Cs2Ca2PSb (space group No. 99) was studied in r2SCAN meta-GGA, where its elastic constant C44 equals 6.11 GPa, its Poisson's ratio (Hill average) equals 0.272, its longitudinal speed of sound in a polycrystal equals 3.125 km/s, its transverse speed of sound in a polycrystal equals 1.748 km/s and its elastic Debye temperature equals 170.3 K. Within HSE06 hybrid DFT, KLaS2(11-20) surface (space group No. 166) (8.5 Å film) is found to have a surface energy of 0.66 J/m2. Within DFT (PBEsol), HfAgGe2(100) surface (space group No. 129) (5.8 Å film) is found to have a theoretical band gap of 0.00 eV. Within DFT (PBEsol), Y2RhSi2 (space group No. 12) is found to have a formation energy of -1.03 eV/atom. Cd2SnSiP4(100) surface (space group No. 82) (8.6 Å film) was studied in MS1, where its ionization potential equals 5.18 eV. Within PET-OMat-S (machine-learned potential), AgTeI (space group No. 12) is found to have a volume of 34.5 Å³/atom. HfVO4 (space group No. 47) was studied in MACE-MPA-0 (machine-learned potential), where its bulk modulus equals 205 GPa. Pt substituting for Zn in ZnTe (space group F-43m) (1 in 16) was studied in HSE06 hybrid DFT, where its theoretical widest gap near the Fermi level equals 1.426 eV and its theoretical gap between filled and empty levels equals 0.000 eV. As measured, undoped ZnTe (F-43m) has a band gap of 2.26 eV. The point defect Ge_Nb in Cr3Si-type Nb3Pt (1 in 24) was studied in r2SCAN+SOC, where its density of states within about 0.4 eV of the Fermi level equals 0.907 states/eV per atom. A (001)-oriented slab of CaRuO3 (about 8 Å thick) was studied in HSE06 hybrid DFT, where its magnetic moment equals 0.40 μB/atom. Within HSE06 hybrid DFT, the neutral point defect V_Y (next to 8 Al, 2 Y and 4 Zn) in Y2ZnAl3 (space group No. 69) (36-atom cell, from the pure elements) (remark: doubtful: it includes the strain energy of another functional's geometry) is found to have a formation energy of 3.28 eV. C40 VSi2 (space group P6222) was studied in DFT (PBEsol), where its density of states within about 0.2 eV of the Fermi level equals 0.587 states/eV per atom. Within mBEEF, Cu2SiS3(100) surface (space group No. 36) (10.8 Å film) is found to have an electron affinity of 3.43 eV. Al substituting for Fe in L12 FePd3 (space group Pm-3m) (25% Al) was studied in DFT (PBEsol), where its density of states within about 0.4 eV of the Fermi level equals 0.890 states/eV per atom, its spin polarisation near the Fermi level equals -32.39 %, its net spin moment of the cell equals 12.69 μB and its largest spin moment on one atom equals 3.292 μB. Within SevenNet-l3i5 (machine-learned potential), TaCu2Al(110) surface (space group No. 99) (8.0 Å film) is found to have a surface energy of 1.75 J/m2. Ni2Ge (space group No. 194) was studied in HSEsol, where its density of states within about 0.4 eV of the Fermi level equals 0.386 states/eV per atom.